[PBE] trigonal Ir₂Si₃ (space group P-3m1): density = 10.48 g/cm^3, average nearest-neighbour interatomic distance = 2.435 angstrom, lattice parameter along the a axis = 4.054 angstrom, lattice parameter c = 5.216 angstrom, mean bond length between the Ir site and its 7 nearest neighbours = 2.508 angstrom
[PBE] VCu2Sn (space group Ama2): density = 8.156 g/cm^3, average nearest-neighbour interatomic distance = 2.600 angstrom, lattice parameter along the a axis = 4.351 angstrom, lattice parameter b = 9.749 angstrom, lattice parameter c = 5.697 angstrom, d_avg (Cu site to first-shell neighbours) = 2.760 angstrom
[rev-vdW-DF2] trigonal PtOS (space group P3m1): density = 9.468 g/cm^3, average nearest-neighbour interatomic distance = 2.222 angstrom, lattice parameter along the a axis = 3.371 angstrom, lattice parameter c = 4.334 angstrom, mean bond length between the S site and its 6 nearest neighbours = 2.587 angstrom
[PBE] PdRuOs4 (space group Cmme): density = 18.03 g/cm^3, average nearest-neighbour interatomic distance = 2.664 angstrom, lattice parameter along the a axis = 2.744 angstrom, lattice parameter b = 4.619 angstrom, lattice parameter c = 28.15 angstrom, mean bond length between the Os site and its 14 nearest neighbours = 2.868 angstrom
[PBEsol] Cs2MnS2 (space group Ibam): density = 4.033 g/cm^3, average nearest-neighbour interatomic distance = 2.841 angstrom, lattice parameter along the a axis = 7.223 angstrom, lattice parameter b = 13.73 angstrom, lattice parameter c = 6.391 angstrom, mean bond length between the Mn site and its 4 nearest neighbours = 2.412 angstrom [lab value: a = 7.589, b = 13.781, c = 6.414 Å (diffraction, on the paper's own axes)]
[PBEsol] Sr2SnPbO6 (space group Pmm2): density = 6.879 g/cm^3, average nearest-neighbour interatomic distance = 2.167 angstrom, lattice parameter along the a axis = 4.122 angstrom, lattice parameter b = 8.315 angstrom, lattice parameter c = 4.205 angstrom, mean bond length between the Pb site and its 6 nearest neighbours = 2.118 angstrom
[PBEsol] orthorhombic Li₂CoSnS₄ (space group Fmm2): density = 3.254 g/cm^3, average nearest-neighbour interatomic distance = 2.306 angstrom, lattice parameter along the a axis = 7.567 angstrom, lattice parameter b = 7.570 angstrom, lattice parameter c = 11.39 angstrom, mean bond length between the Li site and its 4 nearest neighbours = 2.405 angstrom [lab value: Li2CoSnS4 (monoclinic, Pc): density 3.139 g/cm³ (calculated from X-ray cell)]
[rev-vdW-DF2] trigonal ScAlBN₃ (space group P3m1): density = 3.607 g/cm^3, average nearest-neighbour interatomic distance = 1.805 angstrom, lattice parameter along the a axis = 2.963 angstrom, lattice parameter c = 15.11 angstrom, mean bond length between the Sc site and its 3 nearest neighbours = 2.004 angstrom
[r²SCAN+D3(BJ)] hexagonal Ga₂NP (space group P-6m2): density = 3.838 g/cm^3, average nearest-neighbour interatomic distance = 2.073 angstrom, lattice parameter along the a axis = 3.591 angstrom, lattice parameter c = 7.145 angstrom, mean bond length between the Ga site and its 3 nearest neighbours = 2.073 angstrom
[r2SCAN] cubic BaSrZrTiO₆ (space group F-43m), -2% isotropic strain within the (001) plane: density = 5.849 g/cm^3, average nearest-neighbour interatomic distance = 2.135 angstrom, shortest O nearest-neighbour distance = 1.930 angstrom, distance from O to its farthest first-shell neighbor = 2.110 angstrom, lattice strain Δd/d_0 of the (001) planes = 1.253 %
[PBEsol] trigonal CdZn₅O₆ (space group P3m1): density = 5.968 g/cm^3, average nearest-neighbour interatomic distance = 1.979 angstrom, lattice parameter along the a axis = 3.269 angstrom, lattice parameter c = 16.10 angstrom, mean bond length between the Cd site and its 4 nearest neighbours = 2.152 angstrom
[PBEsol] rhombohedral AgPO₃ (space group R3m): density = 4.531 g/cm^3, average nearest-neighbour interatomic distance = 1.689 angstrom, lattice parameter along the a axis = 5.485 angstrom, mean bond length between the P site and its 3 nearest neighbours = 1.503 angstrom
[r2SCAN] tetragonal SbO₂ (space group P4₂/mnm): density = 6.311 g/cm^3, average nearest-neighbour interatomic distance = 2.126 angstrom, lattice parameter along the a axis = 4.917 angstrom, lattice parameter c = 3.347 angstrom, mean bond length between the Sb site and its 6 nearest neighbours = 2.142 angstrom [lab value: SbO2 (phase not stated): density 6.59 g/cm³]
[PBEsol] GaAlN2 (space group P3m1): density = 4.741 g/cm^3, average nearest-neighbour interatomic distance = 1.909 angstrom, lattice parameter along the a axis = 3.146 angstrom, lattice parameter c = 5.096 angstrom, mean bond length between the N site and its 4 nearest neighbours = 1.922 angstrom
[PBEsol] cubic Ni (space group Fm-3m) (remark: doubtful): density = 9.366 g/cm^3 [lab value: density 8.9 g/cm³ (cubic, 293 K)]
[PBE] trigonal La₂ScLuO₆ (space group P3m1): density = 6.785 g/cm^3, average nearest-neighbour interatomic distance = 2.247 angstrom, lattice parameter along the a axis = 3.752 angstrom, lattice parameter c = 11.92 angstrom, mean bond length between the Sc site and its 4 nearest neighbours = 2.137 angstrom
[LDA] K2HfWF12 (space group Cmmm): density = 4.421 g/cm^3, average nearest-neighbour interatomic distance = 1.975 angstrom, lattice parameter along the a axis = 7.228 angstrom, lattice parameter b = 7.596 angstrom, lattice parameter c = 9.145 angstrom, mean bond length between the Hf site and its 6 nearest neighbours = 1.987 angstrom
[LDA] orthorhombic Sr₂CaPb₃O₉ (space group Cmmm): density = 7.396 g/cm^3, average nearest-neighbour interatomic distance = 2.200 angstrom, lattice parameter along the a axis = 5.926 angstrom, lattice parameter b = 17.88 angstrom, lattice parameter c = 4.157 angstrom, mean bond length between the Pb site and its 6 nearest neighbours = 2.106 angstrom
[PBEsol] cubic AlSb (space group F-43m), +1.6% isotropic strain within the (001) plane: density = 4.163 g/cm^3, average nearest-neighbour interatomic distance = 2.681 angstrom, shortest Al nearest-neighbour distance = 2.681 angstrom, distance from Al to its farthest first-shell neighbor = 2.681 angstrom, lattice strain Δd/d_0 of the (001) planes = -1.631 % [lab value: unstrained AlSb (zincblende, F-43m): density 4.23 g/cm³]
[PBE] trigonal ordered Ga₀.₅Sc₀.₅N (space group P3m1): density = 4.482 g/cm^3, average nearest-neighbour interatomic distance = 2.013 angstrom, lattice parameter along the a axis = 3.376 angstrom, lattice parameter c = 16.06 angstrom, mean bond length between the Sc site and its 4 nearest neighbours = 2.080 angstrom
[PBE] L12 ScPt3 (space group Pm-3m): density = 16.31 g/cm^3, average nearest-neighbour interatomic distance = 2.831 angstrom, lattice parameter along the a axis = 4.004 angstrom, mean bond length between the Pt site and its 12 nearest neighbours = 2.831 angstrom [lab value: a = 3.954 Å (diffraction)]
[PBE] monoclinic ordered AlP₀.₅As₀.₅ (space group Cm): density = 2.995 g/cm^3, average nearest-neighbour interatomic distance = 2.414 angstrom, lattice parameter along the a axis = 20.64 angstrom, lattice parameter b = 3.974 angstrom, lattice parameter c = 6.877 angstrom, β angle of the conventional unit cell = 109.4 degrees
[PBE] In3As2Sb (space group Pm): density = 5.358 g/cm^3, average nearest-neighbour interatomic distance = 2.705 angstrom, lattice parameter along the a axis = 7.772 angstrom, lattice parameter b = 4.478 angstrom, lattice parameter c = 10.97 angstrom, β angle of the conventional unit cell = 90.06 degrees
[PBEsol] ZnSiN2 (space group R-3m): density = 5.893 g/cm^3, average nearest-neighbour interatomic distance = 1.986 angstrom, lattice parameter along the a axis = 2.821 angstrom, lattice parameter c = 14.90 angstrom, mean bond length between the Si site and its 6 nearest neighbours = 1.916 angstrom